Task: estimate the DFT (PBEsol) result for Rh5Co in P4/mmm (at 6 GPa).
Answer: cell volume per atom 12.8 Å³ per atom

Q: What does DFT (PBEsol) give for WTa3 in P2/m?
A: The cell volume per atom is 17.1 Å³ per atom.

Task: estimate the DFT (PBEsol) result for AgAu4 in C2/m.
Answer: cell volume per atom 16.9 Å³ per atom

Task: estimate the BEEF-vdW result for iron trigallide in P42/mnm.
Answer: cell volume per atom 16.3 Å³ per atom
Measurements on it find a volume of 16.12 Å³/atom (diffraction).

Q: What does DFT (PBEsol) give for GaInS3 in P63/mmc?
A: The cell volume per atom is 20.9 Å³ per atom.

Q: What does r2SCAN meta-GGA give for LiRh2Zr in P4/mmm?
A: The cell volume per atom is 15.0 Å³ per atom.

Q: What does GFN1-xTB (tight binding) give for ST12 elemental silicon?
A: The cell volume per atom is 20.2 Å³ per atom.
In experiments on Si (Fd-3m), the volume is 20.02 Å³/atom (diffraction).

Task: estimate the r2SCAN meta-GGA result for MoRuSi4C6 in P3m1.
Answer: cell volume per atom 11.0 Å³ per atom

Q: What does PET-OMAD-S (machine-learned potential) give for CoMn in Pmma (pressurized to 4 GPa)?
A: The cell volume per atom is 9.8 Å³ per atom.

Q: What does GAM give for Ta4N3 in I4/mmm?
A: The cell volume per atom is 11.9 Å³ per atom.

Task: estimate the MACE-MPA-0 (machine-learned potential) result for InCoSb in F-43m.
Answer: cell volume per atom 19.9 Å³ per atom

Q: What does r²SCAN+rVV10 give for AlCuCaBa in R3m?
A: The cell volume per atom is 33.0 Å³ per atom.

Task: estimate the PET-OMat-S (machine-learned potential) result for Li2BeSi in F-43m.
Answer: cell volume per atom 11.9 Å³ per atom

Q: What does DFT (PBEsol) give for ZnCd3Te4 in I-42m?
A: The cell volume per atom is 32.5 Å³ per atom.

Task: estimate the r2SCAN meta-GGA result for NiTi3 in P4/mmm.
Answer: cell volume per atom 15.1 Å³ per atom

Task: estimate the r2SCAN meta-GGA result for potassium sulfhydrate in P21/m.
Answer: cell volume per atom 23.1 Å³ per atom

Task: estimate the r2SCAN meta-GGA result for Ga5Al3Sb8 in P3m1.
Answer: cell volume per atom 29.1 Å³ per atom

Task: estimate the AM05 result for AlPtNb6 in Pm-3.
Answer: cell volume per atom 17.1 Å³ per atom

Task: estimate the SevenNet-l3i5+D3(BJ) (machine-learned potential) result for TaBa2RbO5 in Immm ((010)-plane biaxial strain: +0.8%).
Answer: cell volume per atom 18.2 Å³ per atom

Task: estimate the rev-vdW-DF2 result for TiSnGe2Te2 in P4mm (ε_[001] = +1.2%, uniaxial).
Answer: cell volume per atom 22.9 Å³ per atom

Task: estimate the HSE06 hybrid DFT result for Ge4SSe3 in R-3m.
Answer: cell volume per atom 21.5 Å³ per atom

Q: What does DFT-LDA give for Ra2Zn4AsP3 in Amm2?
A: The cell volume per atom is 21.0 Å³ per atom.

Task: estimate the MS0 result for ScRbGeBr6 in P312.
Answer: cell volume per atom 36.7 Å³ per atom

Q: What does r2SCAN meta-GGA give for NaK2H3F6 in C2/m?
A: The cell volume per atom is 14.9 Å³ per atom.